Q: What does r2SCAN+U give for CrReO$_{3}$F$_{3}$ [P1, No. 1]?
A: The V/N is 12.6 A^3/atom.

Task: estimate the r²SCAN result for zincblende manganese antimonide.
Answer: D$_{calc}$ 4.92 g/cm^3, signed distance to the hull of all other phases (positive above) 323 meV/atom, cohesive energy per atom 2.80 eV per atom and Fermi-level density of states 0.36 per eV per atom
In experiments on MnSb (P63/mmc), the density is 6.9 g/cm³.

Q: What does HSE06 give for Ruddlesden-Popper barium orthoplumbate [I4/mmm, No. 139]?
A: The ΔH$_{f}$ is -2.00 eV per atom.

Task: estimate the PBE result for LiFe$_{3}$As$_{2}$ [P4mm, No. 99].
Answer: V/N 13.7 A^3/atom

Q: What does r²SCAN give for Au$_{4}$Al [P2$_{1}$3, No. 198]?
A: The V/N is 17.0 A^3/atom.
Measurements on it find a volume of 16.59 Å³/atom (diffraction).

Task: estimate the HSE06 result for LiLa$_{2}$BiI$_{6}$ [Cm, No. 8].
Answer: calculated bandgap 1.15 eV

Q: What does HSE06 give for Sr9P5N12 [C2/m]?
A: The V/N is 15.7 A^3/atom.

Task: estimate the PBE result for Tl$_{4}$GeTe$_{3}$ [I4/mcm, No. 140].
Answer: ΔH$_{f}$ -0.19 eV per atom

Task: estimate the HSE06 result for CsAuCl$_{3}$ [C2/m, No. 12].
Answer: calculated bandgap 2.18 eV

Task: estimate the PBE result for YMoB3 [Cmcm].
Answer: modulus of rigidity (G) 156.3 GPa and modulus of elasticity 375 GPa

Task: estimate the r2SCAN+rVV10 result for CsRhTiO$_{4}$ [Pmmn, No. 59].
Answer: net spin moment 0.00 μ_B/atom

Task: estimate the r2SCAN+U+rVV10 result for Mn3O5 [C2/c].
Answer: ΔH$_{f}$ -1.91 eV per atom

Task: estimate the r²SCAN result for AgErSe$_{2}$ [P2$_{1}$2$_{1}$2$_{1}$, No. 19] (remark: 4f moments left out).
Answer: net spin moment 0.00 μ_B/atom

Q: What does r2SCAN+U, with Eu²⁺ and U = 5 eV give for SrEu(SO$_{3}$)$_{2}$ [Pm, No. 6]?
A: The lowest empty 4f level in r2SCAN+U is 12.4 eV and the top of the occupied 4f states (r2SCAN+U) is 1.6 eV.

Task: estimate the PBEsol result for KLiMn$_{2}$O$_{5}$ [P1, No. 1].
Answer: ΔH$_{f}$ -1.86 eV per atom

Q: What does PBE give for boron phosphate [C222$_{1}$, No. 20]?
A: The net spin moment is 0.00 μ_B/atom.

Task: estimate the HSEsol result for Ba$_{3}$LaAs$_{3}$ [R3c, No. 161].
Answer: calculated bandgap 1.35 eV

Task: estimate the PBEsol result for ThIr$_{5}$ [P6/mmm, No. 191] (compare: mixture).
Answer: GGA-PBEsol atomic volume 17.33 A^3/atom and PBEsol formation energy -0.375 eV per atom
When it is measured, the volume is 17.51 Å³/atom (diffraction).

Q: What does r²SCAN give for TaRhSi [Pnma, No. 62]?
A: The D$_{calc}$ is 11.92 g/cm^3, the signed distance to the hull of all other phases (positive above) is -151 meV/atom, the cohesive energy per atom is 6.91 eV per atom and the Fermi-level density of states is 0.17 per eV per atom.

Task: estimate the r²SCAN result for ThTiAsH [P4/nmm].
Answer: D$_{calc}$ 8.52 g/cm^3, signed distance to the hull of all other phases (positive above) 58 meV/atom, cohesive energy per atom 4.90 eV per atom and Fermi-level density of states 0.51 per eV per atom

Task: estimate the r²SCAN result for Gd$_{2}$YH$_{4}$ [R$\bar{3}$m, No. 166].
Answer: V/N 15.7 A^3/atom

Q: What does r2SCAN+rVV10 give for half-Heusler LuPdBi?
A: The incompressibility is 96 GPa.

Task: estimate the r2SCAN+rVV10 result for rhombohedral CsZn4P3 [R-3m].
Answer: D$_{calc}$ 4.80 g/cm^3, signed distance to the hull of all other phases (positive above) 31 meV/atom and cohesive energy per atom 2.65 eV per atom

Q: What does HSE06 give for NaF$_{2}$ [I4/mmm, No. 139]?
A: The calculated bandgap is 3.53 eV.